Simulation summary

Within r2SCAN, Cu2Al2S3Te (C2) is found to have a calculated largest gap near EF of 1.616 eV and a calculated gap between the highest occupied and lowest unoccupied levels of 1.616 eV.
In2GaAlP4 (Pm) was studied in LDA, where its calculated largest gap near EF equals 1.031 eV and its calculated gap between the highest occupied and lowest unoccupied levels equals 1.031 eV. Experimentally, Al0.25Ga0.25In0.5P (alloy, F-43m) has a band gap of 2.25 eV (disordered alloy, at direct-indirect crossover composition).
Al substituting for Si in K2SiP2 (Ibam) (1 in 6) was studied in HSE06 (remark: doubtful: the k-mesh, or the interpolation on it, may be too coarse), where its calculated largest gap near EF equals 1.933 eV.
Vanadium at the chromium position in orthorhombic CrF5 (Pbcm, #57) (1 in 4) was studied in rVV10, where its calculated largest gap near EF equals 1.264 eV and its calculated gap between the highest occupied and lowest unoccupied levels equals 0.129 eV.
Within r²SCAN+D3(BJ)-ATM, La4Zr3O12 (R-3) is found to have a calculated largest gap near EF of 4.520 eV and a calculated gap between the highest occupied and lowest unoccupied levels of 4.520 eV.
Selenium at the tellurium position (site 3 of 6) in monoclinic CdHg3Te6Zn2 (Pm, #6) (1 in 12) was studied in PBE0, where its calculated largest gap near EF equals 1.253 eV and its calculated gap between the highest occupied and lowest unoccupied levels equals 1.253 eV.
K2H6SnO6 (R-3) was studied in M06-SX, where its calculated largest gap near EF equals 6.144 eV and its calculated gap between the highest occupied and lowest unoccupied levels equals 6.144 eV.
Within HSE06, chalcopyrite AgGaS2 (I-42d) is found to have a calculated largest gap near EF of 2.231 eV and a calculated gap between the highest occupied and lowest unoccupied levels of 2.231 eV. In experiments on it, the band gap is 2.75 eV (chalcopyrite).
Magnesium at the gallium position in tetragonal As2Ga2InSb (I-4m2, #119) (1 in 10) was studied in HSE06, where its calculated largest gap near EF equals 0.402 eV and its calculated gap between the highest occupied and lowest unoccupied levels equals 0.000 eV.
Within HSE06, zinc at the sodium position in tetragonal NaO2Tl (I4_1/amd, #141) (1 in 8) is found to have a calculated largest gap near EF of 0.988 eV and a calculated gap between the highest occupied and lowest unoccupied levels of 0.000 eV.
Within B3LYP, monoclinic NbO5Ta (Cc, #9) is found to have a calculated largest gap near EF of 4.745 eV and a calculated gap between the highest occupied and lowest unoccupied levels of 4.745 eV.
monoclinic CdLiRbS2 (C2/m, #12) was studied in rev-vdW-DF2, where its calculated largest gap near EF equals 1.777 eV and its calculated gap between the highest occupied and lowest unoccupied levels equals 1.777 eV.
monoclinic Al3As4In3Sb2 (Cm, #8) was studied in HSE06, where its calculated largest gap near EF equals 0.634 eV and its calculated gap between the highest occupied and lowest unoccupied levels equals 0.634 eV.
Sulfur at the oxygen position (site 1 of 2) in rhombohedral La2NaO6Ta (R3, #146) (1 in 24) was studied in HSE06 (remark: doubtful: the cell isn't fully relaxed), where its calculated largest gap near EF equals 5.069 eV and its calculated gap between the highest occupied and lowest unoccupied levels equals 5.069 eV.
Within HSE06, a neutral zinc vacancy in orthorhombic Cd3Se4Zn (Amm2, #38) (32-atom cell) is found to have a calculated largest gap near EF of 1.713 eV and a calculated gap between the highest occupied and lowest unoccupied levels of 0.000 eV.
Within LAK, ZrGeO4 (I41/a) is found to have a calculated largest gap near EF of 4.859 eV and a calculated gap between the highest occupied and lowest unoccupied levels of 4.859 eV.
Within DD-r²SCANH, GeMgO3 ilmenite is found to have a calculated largest gap near EF of 7.409 eV and a calculated gap between the highest occupied and lowest unoccupied levels of 7.409 eV. Experimentally, GeMgO3 (Pbca) has an optical gap of 5.68 eV (polycrystal, 295 K, diffuse reflectance).
trigonal IO6PtRb (P312, #149) was studied in HSE06, where its calculated largest gap near EF equals 3.959 eV and its calculated gap between the highest occupied and lowest unoccupied levels equals 3.959 eV.
Within PBEsol, the neutral rubidium self-interstitial in orthorhombic AlRbS2 (Ama2, #40) (48-atom cell) is found to have a calculated largest gap near EF of 3.127 eV and a calculated gap between the highest occupied and lowest unoccupied levels of 0.000 eV.
Neutral lithium in an interstitial position in hexagonal Ge3Mg2O8 (P6_3mc, #186) (26-atom cell) was studied in BLYP, where its calculated largest gap near EF equals 2.890 eV and its calculated gap between the highest occupied and lowest unoccupied levels equals 0.000 eV.
Within HSE06, S substituting for O in calcite CaCO3 (R-3c) (1 in 24) is found to have a calculated largest gap near EF of 5.709 eV and a calculated gap between the highest occupied and lowest unoccupied levels of 5.709 eV.
Within r2SCAN, a neutral nitrogen vacancy (site 2 of 6) in trigonal Al5GaN6 (P3m1, #156) (48-atom cell) is found to have a calculated largest gap near EF of 2.827 eV and a calculated gap between the highest occupied and lowest unoccupied levels of 0.000 eV.
Within HSE06, sulfur at the arsenic position (site 4 of 4) in monoclinic Al4As3Sb (Cm, #8) (16.7% S) is found to have a calculated largest gap near EF of 1.132 eV and a calculated gap between the highest occupied and lowest unoccupied levels of 0.000 eV.
Arsenic at the sulfur position (next to 1 Hg and 3 Zn) in trigonal Cd2HgS6Zn3 (P3m1, #156) (1 in 18) was studied in N12 (remark: doubtful: the moment doesn't fit the electron count, so bands are partly filled on this k-mesh), where its calculated largest gap near EF equals 1.077 eV and its calculated gap between the highest occupied and lowest unoccupied levels equals 0.000 eV.